HSE06 gives NaY2AgSe4 (P2/m) (-2% uniaxial strain along [010]) (remark: without LO-TO splitting) a highest optical phonon frequency at Γ of 223 cm⁻¹.
rVV10 gives AlSiS3 (P-31m, no. 162) (at the lattice parameters of InSiS3) (remark: without LO-TO splitting) a highest optical phonon frequency at Γ of 581 cm⁻¹.
r2SCAN+D3(BJ) gives 2H-WSe2 (P6_3/mmc, no. 194) (uniaxial strain ε = -1.5% along [11-20]) (remark: without LO-TO splitting) a highest optical phonon frequency at Γ of 313 cm⁻¹. Measurements on unstrained WSe2 (P63/mmc) find a highest zone-centre phonon of 310 cm⁻¹ (resonant Raman scattering).
PBEsol+D4 predicts that zinc-blende AlAs (biaxial ε∥ = -2%, (111) plane) (remark: without LO-TO splitting) has a highest optical phonon frequency at Γ of 373 cm⁻¹. As measured, unstrained AlAs (zinc blende, F-43m) has a highest zone-centre phonon of 363 cm⁻¹ (Raman).
SevenNet-0 (machine-learned potential) gives Co8Pd (I4/mmm, no. 139) (biaxial ε∥ = +2%, (001) plane) (remark: without LO-TO splitting) a highest optical phonon frequency at Γ of 257 cm⁻¹.
r2SCAN gives Ba3Sr3As4P2 (P-62m) (remark: without LO-TO splitting) a highest optical phonon frequency at Γ of 356 cm⁻¹.
PBEsol gives MoW2C2Si (Amm2, no. 38) (remark: without LO-TO splitting) a highest optical phonon frequency at Γ of 650 cm⁻¹.
HSE06 gives cubic perovskite CsYbCl3 (Pm-3m) (remark: without LO-TO splitting) a highest optical phonon frequency at Γ of 218 cm⁻¹.
PET-OMat-S (machine-learned potential) predicts that WC-type TaC (P-6m2, no. 187) (+2.25% [11-20]/[1-100] shear strain) (remark: without LO-TO splitting) has a highest optical phonon frequency at Γ of 493 cm⁻¹.
PET-OMAD-S+D3(BJ) (machine-learned potential) predicts that Na2BaSiSe4 (I-42m) (remark: without LO-TO splitting) has a highest optical phonon frequency at Γ of 408 cm⁻¹.
PBEsol predicts that Ta5Cr (P4/mmm) (remark: without LO-TO splitting) has a highest optical phonon frequency at Γ of 230 cm⁻¹.
PBEsol gives AuCd-type PtMo (biaxial ε∥ = -0.8%, (010) plane) (remark: without LO-TO splitting) a highest optical phonon frequency at Γ of 235 cm⁻¹.
LC-ωPBE predicts that TlLiGeF6 (P312, no. 149) (remark: without LO-TO splitting) has a highest optical phonon frequency at Γ of 625 cm⁻¹.
PBEsol predicts that tau-AlMn (P4/mmm, no. 123) (biaxial ε∥ = -2.4%, (110) plane) (remark: without LO-TO splitting) has a highest optical phonon frequency at Γ of 365 cm⁻¹.
PET-OMat-S (machine-learned potential) predicts that Mo2SiP (P4mm, no. 99) (remark: without LO-TO splitting) has a highest optical phonon frequency at Γ of 358 cm⁻¹.
r2SCAN gives ZrCu4Te4 (I-42m, no. 121) (at the lattice parameters of Cu4TiTe4) (remark: without LO-TO splitting) a highest optical phonon frequency at Γ of 262 cm⁻¹.
PET-MAD-S 1.6 (machine-learned potential) predicts that SnAuSb (P3m1, no. 156) (under 1.5 GPa pressure) (remark: doubtful: it relaxed to a cell whose proportions differ from the given one's by over 8%; without LO-TO splitting) has a highest optical phonon frequency at Γ of 143 cm⁻¹.
PBEsol gives HfTa2C2 (Immm) (remark: without LO-TO splitting) a highest optical phonon frequency at Γ of 661 cm⁻¹.
r2SCAN gives TiYN (P4/nmm, no. 129) (remark: without LO-TO splitting) a highest optical phonon frequency at Γ of 525 cm⁻¹.
PBEsol predicts that Mg2GaGe (R3m, no. 160) (remark: without LO-TO splitting) has a highest optical phonon frequency at Γ of 251 cm⁻¹.
PET-OMAD-S (machine-learned potential) predicts that Heusler HfRu2Sn (Fm-3m) (remark: without LO-TO splitting) has a highest optical phonon frequency at Γ of 223 cm⁻¹.
PBEsol predicts that SrCaNCl (R-3m) (remark: without LO-TO splitting) has a highest optical phonon frequency at Γ of 478 cm⁻¹.
LDA predicts that 1T-PdSe2 (under 4 GPa pressure) (remark: without LO-TO splitting) has a highest optical phonon frequency at Γ of 239 cm⁻¹. In experiments on PdSe2 (orthorhombic puckered pentagonal layered, Pbca) at ambient pressure, the highest zone-centre phonon is 271.5 cm⁻¹ (300 K, Raman).
PBEsol gives CuRu (Pmma, no. 51) (remark: without LO-TO splitting) a highest optical phonon frequency at Γ of 272 cm⁻¹.